## HP1-SiS2 in P21/c
SCAN+rVV10 results
volume per atom: 22.9 Å3/atom
measured: SiS2 (I-42d): volume 21.34 Å³/atom (diffraction)

## AlZnCuAg in F-43m
mBEEF results
volume per atom: 14.2 Å3/atom

## NiNb₄ in C2/m
MACE-MPA-0 (machine-learned potential) results
volume per atom: 16.9 Å3/atom

## Cu₂BaGeSe₄ in I222, -0.75% biaxial strain in the (001) plane
DFT-PBEsol results
volume per atom: 24.6 Å3/atom

## PbGeAs₂ in I-42d
HISS results
volume per atom: 26.2 Å3/atom

## Hg₃As₂I₂ in C2/m
MACE-MPA-0+D3(BJ) (machine-learned potential) results
volume per atom: 30.8 Å3/atom

## Pb₆Se₃S₂ in C2/m
PET-OMat-S (machine-learned potential) results
volume per atom: 30.0 Å3/atom

## GaInS₃ in Cmc2₁, -0.75% biaxial strain in the (010) plane
PET-OMat-S+D3(BJ) (machine-learned potential) results
volume per atom: 22.0 Å3/atom

## ordered Sn₀.₅Ge₀.₂₅Si₀.₂₅ in C2, +2.4% uniaxial strain along [100]
GFN1-xTB (tight binding) results
volume per atom: 27.7 Å3/atom

## CdTe in R3m
vdW-DF-cx results
volume per atom: 34.6 Å3/atom
measured: CdTe (F-43m): volume 34.01 Å³/atom (diffraction)

## ordered Ni₂Si₀.₅Ge₀.₅ in Imma
DFT-PBEsol results
volume per atom: 11.6 Å3/atom

## BaSrAl4S4Se4 in C222, at 4 GPa
BEEF-vdW results
volume per atom: 24.6 Å3/atom

## NbHfAs in P4/nmm
DFT-r2SCAN results
volume per atom: 18.0 Å3/atom

## Ga₂ScLa in Cmmm
PET-MAD-S 1.6 (machine-learned potential) results
volume per atom: 22.4 Å3/atom

## ZrSSe in P2₁/m, +1.5% biaxial strain in the (100) plane
DFT (LDA) results
volume per atom: 23.1 Å3/atom

## HfSn₂S₂Se₄ in P3m1
PET-OMAD-S+D3(BJ) (machine-learned potential) results
volume per atom: 22.6 Å3/atom

## Li₂Rb₂TeSe in Imma, -1% uniaxial strain along [001]
PET-OMat-S (machine-learned potential) results
volume per atom: 30.1 Å3/atom

## Cr₂Ti in Fd-3m, -0.5% uniaxial strain along [111]
DFT-PBEsol results
volume per atom: 13.0 Å3/atom
measured: unstrained Cr2Ti (P63/mmc): volume 14.05 Å³/atom (diffraction)

## O1-NiO₂ in P-3m1, -1.6% uniaxial strain along [1-100]
SevenNet-0+D3(BJ) (machine-learned potential) results
volume per atom: 9.7 Å3/atom

## AuAgLaMg in R3m
WC results
volume per atom: 22.8 Å3/atom

## NbYO₄ in P2/c
DFT-HSE06 results
volume per atom: 12.2 Å3/atom
measured: NbYO4 (C2/c): volume 12.36 Å³/atom (diffraction)

## Y₃Te₂Se in P-3m1
DFT-r2SCAN results
volume per atom: 27.5 Å3/atom

## In₃AlZn₂Y₆ in I4mm
HISS results
volume per atom: 24.7 Å3/atom

## GeSi₂ in P3m1
DFT-r2SCAN results
volume per atom: 20.9 Å3/atom